Computed values

[G0W0 with spin-orbit coupling] CaN2Zn2 [P-3m1]: calculated bandgap energy = 1.91 eV [expt.: band gap = 1.9 eV (crystalline CaN2Zn2, powder, 300 K, optical absorption)]
[r2SCAN+rVV10, from the optical spectrum] B2Os2Ra [I4/mmm]: intraband plasma frequency = 3.08 eV